First-principles data

Sc6O in P-31m
functional: MS1
average volume per atom: 21 Å³ per atom

Al<sub>3</sub>Co<sub>3</sub>Ti<sub>2</sub> in No. 99
functional: MACE-MPA-0 (machine-learned potential)
average volume per atom: 13 Å³ per atom

C<sub>3</sub>GeSi<sub>2</sub> in No. 8, biaxially strained by +0.8% in the (100) plane
functional: r²SCAN
average volume per atom: 11 Å³ per atom

Cd<sub>2</sub>MgS<sub>2</sub>Se in No. 107
functional: r²SCAN
average volume per atom: 21 Å³ per atom

Lu3AlO6 in Cmc21, +3.6% biaxial strain in the (100) plane
functional: r²SCAN
average volume per atom: 13 Å³ per atom

AuPd<sub>2</sub>Sn in No. 123
functional: WC
average volume per atom: 17 Å³ per atom

InNi4Ga3 in R-3m, +4.5% uniaxial strain along [11-20]
functional: PET-OMat-S (machine-learned potential)
average volume per atom: 13 Å³ per atom

Ruddlesden–Popper O<sub>7</sub>Ru<sub>2</sub>Sr<sub>3</sub> in No. 139, biaxially strained by -2.4% in the (001) plane
functional: r²SCAN
average volume per atom: 13 Å³ per atom
measured: unstrained O7Ru2Sr3 (I4/mmm): volume = 12.96 Å³/atom (diffraction)

Ge<sub>3</sub>Sn<sub>4</sub> in No. 12
functional: PBEsol
average volume per atom: 24 Å³ per atom

ordered HgTe<sub>0.5</sub>S<sub>0.5</sub> in No. 123
functional: r²SCAN
average volume per atom: 25 Å³ per atom

As<sub>2</sub>AuK<sub>5</sub> in No. 166
functional: HSE06
average volume per atom: 32 Å³ per atom
measured: As2AuK5 (P63/mmc): volume = 34.15 Å³/atom (diffraction)

FeGaNi<sub>2</sub> in No. 123
functional: PBEsol
average volume per atom: 11 Å³ per atom

AlTe<sub>6</sub>Y<sub>3</sub> in No. 148, at 4 GPa
functional: HSE06
average volume per atom: 29 Å³ per atom

C<sub>24</sub>H<sub>18</sub>N<sub>6</sub> in No. 2
functional: r²SCAN+D3(BJ)
average volume per atom: 10 Å³ per atom
measured: volume = 10.20 Å³/atom (298 K, diffraction)

Co in P4132, -4.5% biaxial strain in the (110) plane
functional: r²SCAN
average volume per atom: 10 Å³ per atom
measured: unstrained Co (Fm-3m): volume = 11.13 Å³/atom (291 K, diffraction)

FeP<sub>4</sub>V<sub>3</sub> in No. 6
functional: PBEsol
average volume per atom: 12 Å³ per atom